Calculated properties

Cd3HgSb4P4 (space group R3m)
functional: LDA (VWN)
theoretical band gap: 0.00 eV

tetragonal ordered Ta₀.₅Nb₁.₅Se (space group No. 99)
functional: rVV10
theoretical band gap: 0.00 eV

trigonal Hf₂PtS₆ (space group No. 164), +2% [11-20] uniaxial strain, lateral dimensions fixed
functional: r²SCAN50+SOC
theoretical band gap: 3.93 eV

tetragonal BeCdP₄Si₂ (space group No. 82)
functional: r2SCAN
theoretical band gap: 1.63 eV

In7P3As4 (space group R3m)
functional: r²SCAN+rVV10
theoretical band gap: 0.32 eV

cubic beryllium oxide (space group No. 216), at 4 GPa
functional: HSE06
theoretical band gap: 8.77 eV
measured: BeO (P63mc) at ambient pressure: band gap 10.6 eV

K3Nb2BiO9 (space group P-3m1)
functional: HSE06
theoretical band gap: 2.82 eV

tetragonal HfTi₂Zn (space group No. 139)
functional: rev-vdW-DF2
theoretical band gap: 0.00 eV

tetragonal LaVO4 (space group I41/amd)
functional: HSE06
theoretical band gap: 4.65 eV
measured: LaVO4 (monoclinic monazite, P21/c): band gap 3.4 eV (powder, 300 K, diffuse reflectance)

tetragonal CaHO₂V (space group No. 123)
functional: r²SCAN+SOC
remark: not the ground state; doubtful
theoretical band gap: 0.00 eV

Y3Cu (space group P4/mmm)
functional: PBEsol
theoretical band gap: 0.00 eV

Be6S5O (space group P31m), +0.8% biaxial strain in the (0001) plane
functional: PBEsol
theoretical band gap: 3.30 eV

trigonal MoS₆TaV (space group No. 156)
functional: HSE06+D3(BJ)
theoretical band gap: 0.00 eV

tetragonal Ag₂GaY₃ (space group No. 123)
functional: mBEEF
theoretical band gap: 0.00 eV

TiV2WN4 (space group P3m1), on the lattice of TiTa2WN4
functional: PBEsol+DMFT
theoretical band gap: 0.00 eV

cubic MoScV₄ (space group No. 216)
functional: rMS-RPBEl
theoretical band gap: 0.00 eV

VW2NbC4 (space group Cmmm)
functional: HSE12s
theoretical band gap: 0.00 eV

rhombohedral ordered Mg₀.₈Cd₀.₂Se (space group No. 160)
functional: PBE0+SOC
theoretical band gap: 3.17 eV

rhombohedral BGaP₂ (space group No. 160), under biaxial strain of +3% in the (0001) plane
functional: HSE06
theoretical band gap: 1.51 eV

hexagonal potassium dichloroiodate (space group No. 194)
functional: LDA
theoretical band gap: 1.76 eV

orthorhombic Ga₂N₃Sc (space group No. 71), lattice fixed to that of ScIn₂N₃
functional: HSE06
theoretical band gap: 1.28 eV

tetragonal Ca₄Zn (space group No. 139)
functional: HSE06
theoretical band gap: 0.00 eV

tetragonal tantalum nitride (space group No. 109), (001) in-plane biaxial strain of +2.4%, no out-of-plane cell relaxation
functional: HSE06
theoretical band gap: 1.08 eV
measured: unstrained TaN (ε, hexagonal, P-62m): band gap 0 eV (a metal, no gap)

CdI2-type calcium iodide (space group No. 164)
functional: DD-RSH-CAM
theoretical band gap: 5.88 eV
measured: band gap 6.0 eV